Calculated properties

CrNiAs in P-62m (under biaxial strain of -3.6% in the (0001) plane) was studied in DFT (PBE), where its total magnetic moment per atom equals 0.9 μB/atom. As measured, unstrained CrNiAs (P-62m) has a saturation moment per atom of 0.3713 μB (powder, 4.2 K, SQUID magnetometry).

Within DFT (PBE), Be₃CdO₄ in I-42m (in the unit cell of Be₃ZnO₄) is found to have a ⟨d_NN⟩ of 1.702 Å and an average Cd-site bond length (4 nearest neighbors) of 2.056 Å.

Within HSEsol, lonsdaleite (C) in P63/mmc (-4.5% biaxial strain in the (10-10) plane) is found to have a calculated energy gap of 3.8 eV. In the lab, unstrained C (diamond II, Fd-3m) shows a band gap of 5.47 eV.

FeCoPdCu in Pmmm was studied in DFT-LDA, where its total magnetic moment per atom equals 1.2 μB/atom.

Within SevenNet-l3i5 (machine-learned potential), LiAlSn₂O₆ in R3 (under biaxial strain of +2.4% in the (0001) plane) is found to have a V/N of 11 Å^3/atom.

Within MACE-MPA-0 (machine-learned potential), NbMo in Cmmm (external pressure of 8 GPa) is found to have a lowest q = 0 optical phonon frequency ν_opt (minus sign if imaginary) of 186.5 cm^-1.

Ti₄Co₇Ge₆ in Im-3m was studied in DFT (PBEsol) (remark: doubtful), where its near-Fermi-level density of states (DOS, window half-width ≈ 0.4 eV) equals 0.613 states/eV per atom.

Within DFT-LDA, AlB₃N₃P in P3m1 is found to have a near-Fermi-level density of states (DOS, window half-width ≈ 0.2 eV) of 0.101 states/eV per atom.

Na₃NbO₈ in I-42m was studied in DFT (PBE), where its V/N equals 13 Å^3/atom.

In₅N₂P₃ in Imm2 was studied in vdW-DF-cx, where its calculated energy gap equals 0.0 eV.

Within DFT (PBE), Ge2BiSb3Te8 in R3m (-1% biaxial strain in the (0001) plane) is found to have a strain component in the direction normal to (0001) of 1.093 %.

Within PET-OMAD-S (machine-learned potential), SnGe₄Se₃Te₂ in R3m is found to have a VRH shear modulus G of 22.76 GPa, an E_Hill of 57.65 GPa, a C11 of 87.83 GPa, a C12 of 24.08 GPa, a C13 of 30.59 GPa and a C33 of 43.21 GPa.